ordered Cd0.5Hg0.5Se (space group R3m)
functional: DFT-PBEsol
Debye temperature ΘD from the average sound velocity: 160.3 K

Mn3SnC (manganese tin carbide) (space group Pm-3m), +2% biaxial strain in the (001) plane, other dimensions held
functional: DFT-PBEsol
calculated E_gap: 0.00 eV
experiment: unstrained Mn3SnC (Pm-3m): band gap = 0 eV (a metal, no gap)

GaIn3Te2Se2 (space group P3m1), -4.5% uniaxial strain along [1-100], other dimensions held
functional: PBE+D3(BJ)
strain energy: 12.74 meV/atom
stress along the uniaxial loading direction (positive for tension): -3.032 GPa

HfZr4N5 (space group I4/m)
functional: DFT (r2SCAN)
electronic DOS in a window of about ±0.2 eV centered on the Fermi energy: 0.307 states/eV per atom

InGa2Al2P5 (indium gallium aluminum phosphide) (space group R3m), -3% biaxial strain in the (11-20) plane
functional: DFT-PBEsol
volume per atom: 20.4 Å³/atom

Zr4GeO10 (space group Immm)
functional: rigid-ion Morse (force field)
frequency of the lowest Γ-point optical mode (negative values denote imaginary frequencies): -147.7 1/cm

SnMgO2 (space group P21/m), -1.5% biaxial strain in the (001) plane, other dimensions held
functional: PBE+D3(BJ)
strain energy: 1.832 meV/atom
average in-plane stress (tensile positive): -1.329 GPa

IrCo5 (space group C2/m), +1% uniaxial strain along [100]
functional: DFT-PBEsol
cell length a: 8.374 Å
cell parameter along the b axis: 2.535 Å
lattice parameter c: 6.957 Å
ρ: 12.07 g/cm^3
average nearest-neighbor distance: 2.445 Å
shortest Ir–neighbor distance in the first coordination shell: 2.535 Å

ordered Ga0.5Al0.5Sb (space group P3m1), -0.75% uniaxial strain along [11-20]
functional: PBE0@PBE
calculated minimum direct band gap: 1.577 eV

Si7Ge3Sn4 (space group R3m), at 4.5 GPa
functional: DFT (r2SCAN)
volume per atom: 23.1 Å³/atom

intermetallic NiCoAl2 (space group P4/mmm), on the lattice of RuCoAl2
functional: SevenNet-0 (machine-learned potential)
remark: without LO-TO splitting
highest-frequency Γ mode without LO–TO splitting: 276 1/cm

w-BN (space group P63mc)
functional: PET-OMat-S (machine-learned potential)
remark: doubtful: it includes the strain energy of another functional's geometry
ΔEf: -1.25 eV atom⁻¹
experiment: formation enthalpy = -262 kJ/mol (w-BN (wurtzitic), 298 K, derived from measured w-BN to h-BN transformation enthalpy, differential scanning calorimetry)

ZrSiO4 (space group I41md)
functional: DFT-PBEsol
ΔEf: -2.99 eV atom⁻¹
experiment: ZrSiO4 (zircon, I41/amd): formation enthalpy = -2033.4 kJ/mol

InAlO3 (indium aluminum oxide) (space group R3m)
functional: SevenNet-0+D3(BJ) (machine-learned potential)
volume per atom: 11.1 Å³/atom

Pb2CdS3 (lead cadmium sulfide) (space group P-3m1)
functional: MACE-MPA-0 (machine-learned potential)
remark: without LO-TO splitting
highest-frequency Γ mode without LO–TO splitting: 262 1/cm

YGe2SbTe5 (space group P3m1), +1.6% uniaxial strain along [0001]
functional: rev-vdW-DF2
strain energy: 1.197 meV/atom
stress along the uniaxial loading direction (positive for tension): 0.799 GPa

LiGaO2 (space group P41212), on the lattice of LiAlO2
functional: DFT (LDA)
effective mass of electrons: 0.41 m0

InPO4 (space group Pnma), +2.4% uniaxial strain along [010]
functional: DFT (r2SCAN)
volume per atom: 12.6 Å³/atom
experiment: unstrained InPO4 (Cmcm): volume = 11.75 Å³/atom (diffraction)

Sn3CdO4 (tin cadmium oxide) (space group C2/m), +3.6% biaxial strain in the (001) plane, other dimensions held
functional: rev-vdW-DF2
strain energy: 16.94 meV/atom
average in-plane stress (tensile positive): 4.276 GPa

diamond cubic Si (space group Fd-3m)
functional: GFN1-xTB (tight binding)
remark: without LO-TO splitting
highest-frequency Γ mode without LO–TO splitting: 440 1/cm
experiment: highest zone-centre phonon = 520.4 cm⁻¹ (diamond cubic, Raman spectroscopy)

ReMo2S3Se3, two-dimensional (2D) nanosheet
functional: WC
remark: doubtful
workfunction: 4.06 eV

Ge2Ga2Te5 (space group R3m), -0.75% biaxial strain in the (0001) plane
functional: DFT (LDA)
volume per atom: 25.6 Å³/atom

ordered In0.5Ga1.5O3 (space group Cm), +1.2% biaxial strain in the (100) plane
functional: DFT-PBE
volume per atom: 11.9 Å³/atom

Ge2NCl, two-dimensional (2D) nanosheet, +1% biaxial strain in its plane
functional: CHGNet 0.3.0 (machine-learned potential)
remark: doubtful: it relaxed to a cell whose proportions differ from the given one's by over 8%
strain energy: 0.448 meV/atom
average in-plane stress σ2D (+ tensile, − compressive): 0.259 N/m

intermetallic InSn5 (space group F222)
functional: DFT-PBE
cell length a: 3.227 Å
cell parameter along the b axis: 8.359 Å
lattice parameter c: 25.22 Å
ρ: 6.917 g/cm^3
average nearest-neighbor distance: 3.062 Å
shortest In–neighbor distance in the first coordination shell: 3.080 Å

GeYSbTe4, two-dimensional (2D) nanosheet
functional: DFT (LDA)
remark: doubtful
CBM depth below vacuum: 5.27 eV

ordered In0.6Ga0.4Sb (space group R3m), -1.5% biaxial strain in the (0001) plane
functional: DFT (LDA)
strain energy: 4.595 meV/atom
average in-plane stress (tensile positive): -1.612 GPa

Pb3Sb (lead antimonide) (space group Pm)
functional: DFT-PBEsol
⟨d⟩ from the Pb site to its 6 NNs: 3.356 Å

SrCd2Si2 (space group P-3m1)
functional: MACE-MPA-0 (machine-learned potential)
volume per atom: 26.3 Å³/atom

intermetallic PtHg2GaPb2 (space group R-3m)
functional: DFT-PBE
cell length a: 4.726 Å
lattice parameter c: 24.52 Å
ρ: 11.34 g/cm^3
average nearest-neighbor distance: 2.924 Å
shortest Hg–neighbor distance in the first coordination shell: 2.932 Å
longest center-to-vertex distance in the Hg coordination polyhedron: 3.472 Å

ordered CoGe0.125Si0.875 (space group Cm)
functional: MACE-MPA-0 (machine-learned potential)
K0: 177 GPa

ScLaBiFeO6 (space group R3)
functional: hybrid DFT (HSE06)
calculated E_gap: 3.36 eV